* Au2P3 (C2/m, monoclinic), uniaxial [010] strain of +0.8%: vdW-DF-cx theoretical band gap 0.00 eV
* HfTi2Nb2N5 (R3m, rhombohedral), uniaxial [0001] strain of +2%: MACE-MPA-0 (machine-learned potential) volume 10.6 Å³ per atom
* TiBiI (P3m1), at 1 GPa: r²SCAN+rVV10+SOC volume 27.5 Å³ per atom
* Ga4Br7 (R-3m), +1.5% biaxial strain in the (0001) plane: PBEsol theoretical band gap 1.73 eV
* Mg4TiN4 (P-43m, cubic): PET-OMAD-S (machine-learned potential) bulk modulus 129 GPa
* ordered Hf0.5Zr0.5Cl4 (P-1, triclinic), (100)-plane biaxial strain: -2.4%: PBE+D3(BJ) lattice constant a 6.457 Å, lattice constant b 7.219 Å, lattice constant c 11.68 Å, density 3.420 g/cm³, mean distance to the nearest neighbour 2.385 Å, shortest distance from Cl to its first shell of neighbours 2.308 Å
* LaYO3 (lanthanum yttrium oxide) (P3m1, trigonal), (0001)-plane biaxial strain: +1.2%: TPSS (remark: doubtful) hole mass (harmonic mean over directions) 1.191 m_e
* rock-salt CaTe (Fm-3m): LDA volume 30.1 Å³ per atom; vs experimental value: volume 31.93 Å³/atom (diffraction)
* ordered Hg0.2Zn0.8S (R3m, rhombohedral), uniaxial [1-100] strain of +1%: Stillinger-Weber (force field) energy relative to the unstrained cell 0.458 meV/atom, uniaxial stress, positive in tension 0.726 GPa
* ScYSi2O7 (C2, monoclinic): PBE (remark: doubtful: it includes the strain energy of another functional's geometry) formation energy -3.16 eV per atom
* Li6CdIn5 (P3m1, trigonal), (0001)-plane biaxial strain: -0.8%: MACE-MPA-0 (machine-learned potential) volume 19.6 Å³ per atom
* Co2InAs (P21): PBEsol formation energy -0.03 eV per atom
* CdCl2-type cobalt chloride (R-3m, rhombohedral), uniaxial [11-20] strain of -0.8%: rVV10 (remark: without LO-TO splitting) highest zone-center phonon 249 cm⁻¹
* kesterite Cu2ZnSnSe4 (I-4), +2.4% biaxial strain in the (001) plane: PBEsol lattice constant a 5.802 Å, lattice constant c 10.97 Å, density 5.637 g/cm³, mean distance to the nearest neighbour 2.438 Å, shortest distance from Sn to its first shell of neighbours 2.600 Å, longest distance from Sn to its first shell of neighbours 2.600 Å; vs experimental value: Cu2ZnSnSe4 (tetragonal, I-4): density 5.657 g/cm³ (single crystal, grown by chemical transport, X-ray density); unstrained Cu2ZnSnSe4 (I-4): a = 5.688, c = 11.338 Å (XRD)
* In12P6As3BiSb2 (P1, triclinic): PET-OMat-S+D3(BJ) (machine-learned potential) volume 28.8 Å³ per atom
* SnPtS3Se, 2D form: HSE03 theoretical band gap 1.91 eV
* Ti2P3I3 (Pm, monoclinic): PET-OMat-S (machine-learned potential) (remark: doubtful: it includes the strain energy of another functional's geometry) formation energy -0.45 eV per atom
* rutile (titanium dioxide), (001)-plane biaxial strain: +1.5%: GFN1-xTB (tight binding) energy relative to the unstrained cell 2.887 meV/atom, mean in-plane stress, positive in tension 3.228 GPa
* Ca2AgInO4 (P4/mmm, tetragonal): PW91 (remark: doubtful) hole mass (harmonic mean over directions) 0.628 m_e
* Cd3SeTe2 (Imm2, orthorhombic), (001)-plane biaxial strain: +1.5%: PBE electron effective mass 0.04 electron masses
* AlB5Sb6 (Amm2): r²SCAN+D3(BJ) (remark: doubtful: it includes the strain energy of another functional's geometry) formation energy 0.86 eV per atom
* ZnPbS2 (P4/nmm), at 2 GPa: r²SCAN+rVV10 density of states within about 0.2 eV of the Fermi level 0.179 states/eV per atom
* CSi7 (Cm, monoclinic), (001)-plane biaxial strain: -0.75%: GFN1-xTB (tight binding) density of states within about 0.2 eV of the Fermi level 0.036 states/eV per atom, energy relative to the unstrained cell 1.205 meV/atom, mean in-plane stress, positive in tension -1.377 GPa
* BeZnS2 (P-6m2, hexagonal): LDA (remark: doubtful; without LO-TO splitting) highest zone-center phonon 513 cm⁻¹
* BaSnF6 (barium hexafluorostannate) (R-3, rhombohedral), (0001)-plane biaxial strain: +1.5%: r2SCAN lattice constant a 7.497 Å, lattice constant c 7.352 Å, density 5.152 g/cm³, mean distance to the nearest neighbour 2.089 Å, shortest distance from Ba to its first shell of neighbours 2.827 Å, longest distance from Ba to its first shell of neighbours 2.905 Å; vs experimental value: unstrained BaSnF6 (R-3): a = 7.428, c = 7.418 Å (single crystal, single-crystal X-ray diffraction)
* ZnHgSSe (Pmm2), +3% biaxial strain in the (001) plane: SCAN volume 24.4 Å³ per atom
* cubic strontium titanate, +2% (001) biaxial strain, out-of-plane dimension fixed: r2SCAN theoretical smallest direct gap 2.629 eV; vs experimental value: unstrained SrTiO3 (perovskite, Pm-3m): smallest direct gap 3.75 eV (ellipsometry)
* L12 Ag3In: PBE+D3(BJ) volume 18.0 Å³ per atom; vs experimental value: volume 17.79 Å³/atom (diffraction)
* Mg5ZnS6 (C2/m, monoclinic): PBEsol electron effective mass 0.38 electron masses
* scheelite strontium tungstate, P = 4 GPa: PBE volume 14.4 Å³ per atom
* AgBP2S6, sheet: PBE electron affinity 4.50 eV
* Li2NaAs (Fm-3m, cubic): PBEsol volume 16.4 Å³ per atom